Simulation summary

Formula  Space group  Case  Functional  Remark  Result  measured
Ca2AuGe2  C2/m  -  r2SCAN meta-GGA  -  volume 22.7 Å^3/atom  -
LuScSi  I4/mmm  -  r2SCAN meta-GGA  -  lattice parameter a 4.160 Å; cell parameter along the c axis 15.09 Å; mass density 6.309 g/cm³; average nearest-neighbor distance 2.878 Å; d_min(Sc–first shell) 2.872 Å; longest Sc bond length in the first coordination shell 2.942 Å  -
Y4Bi2Se9  P-1  constrained to the Bi2Sb4Se9 lattice  r2SCAN+D3(BJ)  doubtful  electron effective mass m* 0.62 m_e  -
Sc4Pt2PdLi  R-3m  -  r2SCAN meta-GGA  -  mass density 7.915 g/cm³; average nearest-neighbor distance 2.827 Å; lattice parameter a 4.656 Å; cell parameter along the c axis 22.91 Å; mean bond length between the Li site and its 8 nearest neighbours 2.878 Å  -
Pd8CuAuIn6  I4/mmm  -0.5% uniaxial strain parallel to [100]  r2SCAN meta-GGA  -  near-Fermi-level density of states (DOS, window half-width ≈ 0.4 eV) 0.327 states/eV per atom; strain energy E_s 0.062 meV atom⁻¹; tension-positive uniaxial stress -0.408 GPa  -
C10H10Cl2CdN6O2  P-1  -  GW (G0W0 from PBE)  -  calculated electronic band gap 5.21 eV  -
Na  Im-3m  -  DFT (PBEsol)  -  elastic stiffness c44 6.48 GPa; isotropic Poisson ratio (VRH) 0.338  C44 4.2 GPa (300 K), Poisson's ratio 0.34 (bcc, 298 K, annealed)
CuCr4AlSe8  F-43m  +2% uniaxial strain parallel to [110]  DFT-LDA  -  maximum local spin moment 3.268 μB  -
ordered Zr0.75Hf0.25Sb0.5As0.5  P-6m2  -  SevenNet-0 (machine-learned potential)  -  volume 22.4 Å^3/atom  -
BaCa2GaO4F  I4/mcm  -  DFT (PBEsol)  -  volume 13.4 Å^3/atom  -
α-KrF2  I4/mmm  at 1 GPa  r2SCAN+D3(BJ)  without LO-TO splitting  top zone-centre optical mode 499 1/cm  -
Ir7Ni3  C2/m  biaxially strained by +1.5% in the (001) plane  DFT (PBEsol)  -  lattice parameter a 13.72 Å; cell parameter along the b axis 3.806 Å; cell parameter along the c axis 5.246 Å; mass density 18.91 g/cm³; average nearest-neighbor distance 2.608 Å; d_min(Ir–first shell) 2.603 Å  -
rock-salt TlCl  Fm-3m  +2% biaxial strain parallel to (110), zero out-of-plane strain  GAM  -  ε(0) 25.1  unstrained TlCl (CsCl type, Pm-3m): static permittivity 31.9 (infrared reflectivity oscillator fit)
Lu2O  P-3m1  -  r2SCAN meta-GGA  -  Debye characteristic temperature from elastic data 284.1 K  -
Ta3W2  C2/m  -  DFT (PBEsol)  -  Debye characteristic temperature from elastic data 272.1 K  Ta0.60W0.40 (alloy, A2 (bcc), Im-3m): Debye temperature 291 K (calorimetric, low-temperature limit)
SrNi2GaAl  I-4m2  -  r2SCAN+rVV10  -  near-Fermi-level density of states (DOS, window half-width ≈ 0.2 eV) 0.611 states/eV per atom  -
In2O3  C2/m  at 10 GPa  r2SCAN meta-GGA  -  volume 11.7 Å^3/atom  In2O3 (R-3c) at ambient pressure: volume 12.61 Å³/atom (diffraction)
Sr3TiGeO7  I4mm  -  rigid-ion Morse (force field)  -  bulk modulus K 142 GPa  -
ordered In0.1Ga0.1Al0.8As0.4P0.6  Pm  biaxially strained by -1.5% in the (001) plane  r2SCAN50  -  calculated electronic band gap 4.07 eV  -
CdI2-type MgI2  -  -  DFT-LDA  without LO-TO splitting  top zone-centre optical mode 270 1/cm  -
La2FeIr4Sn3  P-4m2  -  PET-OMat-S (machine-learned potential)  -  elastic stiffness c44 29.11 GPa; isotropic Poisson ratio (VRH) 0.391; longitudinal acoustic velocity (polycrystalline average) 3.795 km s⁻¹; v_t (polycrystal) 1.605 km s⁻¹; Debye characteristic temperature from elastic data 194.7 K  -
GaAl7P2As6  Pm  -  DFT (PBEsol)  -  hole effective mass (harmonic mean over directions) 0.246 m_e  -
MgZnGe  P63/mmc  -  PET-OMAD-S (machine-learned potential)  -  bulk modulus K 57 GPa  -
Ti4CdC3  P63/mmc  -  r2SCAN meta-GGA  -  heat of formation -0.88 eV per atom  -